Lattice constant a: theory against experiment

### hcp Cd (P63/mmc)
| source | value | notes |
|---|---|---|
| DFT (PBE) | 3.032 Å | calculated |
| DFT (PBEsol) | 2.959 Å | calculated |
| DFT-LDA | 2.919 Å | calculated |
| r2SCAN meta-GGA | 2.963 Å | calculated |
| PBE0 | 3.017 Å | calculated |
| lab | 2.97 Å | hcp |
| lab | 2.98 Å | hexagonal |
| lab | 2.973 Å | hcp, 300 K |

### NaDySe2 (R-3m)
| source | value | notes |
|---|---|---|
| DFT (PBEsol) | 4.087 Å | calculated |
| lab | 4.124 Å | α-NaFeO2 type, hexagonal axes |

### KSnS2 (R-3m)
| source | value | notes |
|---|---|---|
| DFT (PBEsol) | 3.94 Å | calculated |
| r2SCAN meta-GGA | 3.982 Å | calculated |
| lab | 3.67 Å | diffraction |

### YbCd2 (P63/mmc)
| source | value | notes |
|---|---|---|
| r2SCAN meta-GGA | 5.961 Å | calculated |
| lab | 5.991 Å | MgZn2 type (C14) |

### O3-NaScO2 (R-3m)
| source | value | notes |
|---|---|---|
| r2SCAN meta-GGA | 3.163 Å | calculated |
| DFT-LDA | 3.118 Å | calculated |
| HSE06 hybrid DFT | 3.163 Å | calculated |
| DFT (PBE) | 3.177 Å | calculated |
| DFT (PBEsol) | 3.15 Å | calculated |
| lab | 3.166 Å | diffraction |

### perovskite-type LaRh3B
| source | value | notes |
|---|---|---|
| r2SCAN meta-GGA | 4.258 Å | calculated |
| DFT (PBE) | 4.279 Å | calculated |
| DFT (PBEsol) | 4.224 Å | calculated |
| lab | 4.242 Å | diffraction |
| lab | 4.251 Å | powder |

### yttrium iron garnet (Y3Fe5O12)
| source | value | notes |
|---|---|---|
| DFT-LDA | 12.09 Å | calculated |
| LAK | 12.48 Å | calculated |
| r2SCAN meta-GGA | 12.41 Å | calculated |
| HSE06 hybrid DFT | 12.37 Å | calculated |
| DFT (PBE) | 12.41 Å | calculated |
| lab | 12.376 Å | - |
| lab | 12.4 Å | garnet |

### T2-phase NaNbO3
| source | value | notes |
|---|---|---|
| DFT-LDA | 5.41 Å | calculated |
| DFT (PBEsol) | 5.477 Å | calculated |
| DFT (PBE) | 5.536 Å | calculated |
| r2SCAN meta-GGA | 5.474 Å | calculated |
| lab | 5.564 Å | phase II, tetragonal, 873 K |